Calculated properties

According to PBE, trigonal BInN2 (#156) has a cell volume per atom of 10.7 Å^3/atom.
At the SevenNet-0+D3(BJ) (machine-learned potential) level, an isolated sheet of S2W (biaxially strained in plane by -2%) shows an E_strain of 13.15 meV per atom and an average in-plane stress (tensile positive) of -3.774 N/m.
At the SevenNet-0+D3(BJ) (machine-learned potential) level, spinel N4Si3 shows a cell volume per atom of 8.3 Å^3/atom. As measured, N4Si3 (P63/m) has a volume of 10.40 Å³/atom (295 K, diffraction).
At the vdW-DF-cx level, rhombohedral Al2CaO6Sn (#155) (remark: doubtful) shows a directionally averaged hole effective mass (harmonic mean) of 1.922 m_0.
According to PBEsol, hexagonal AuS2Tl (#194) has a DOS within ~0.2 eV of EF of 0.679 states/eV per atom.
According to PBE, RbKBrI (P4/mmm) (remark: without LO-TO splitting) has a highest optical phonon frequency at Γ of 102 cm-1.
At the LDA level, NbWSi (P-62m) (on the lattice of NbMnSi) shows a DOS within ~0.2 eV of EF of 0.371 states/eV per atom.
According to Stillinger-Weber (force field), trigonal Cd2STe (#156) has a B0 of 49 GPa.
At the MACE-MPA-0 (machine-learned potential) level, IrSi (P213) shows a cell volume per atom of 13.2 Å^3/atom. In the lab, IrSi (Pnma) shows a volume of 13.99 Å³/atom (diffraction).
According to PBE, orthorhombic Ga4Ta3Zr3 (#38) ((001) plane strained biaxially by +0.8%) has a lattice parameter a of 3.569 Å, a b lattice parameter of 10.19 Å, a lattice constant c of 10.13 Å, a ρ of 9.868 g cm⁻³, a mean nearest-neighbor separation of 2.651 Å and a shortest Ga–neighbor distance in the first coordination shell of 2.479 Å.
According to PET-OMat-S (machine-learned potential), trigonal As5BIn4NSc (#156) has a cell volume per atom of 25.0 Å^3/atom.
According to PBEsol, cubic HfZr (#221) has a DOS within ~0.2 eV of EF of 1.694 states/eV per atom, an average electron speed at the Fermi level of 4.032 10⁵ m/s and an energy relative to the P-6m2 phase of 115.2 meV per atom.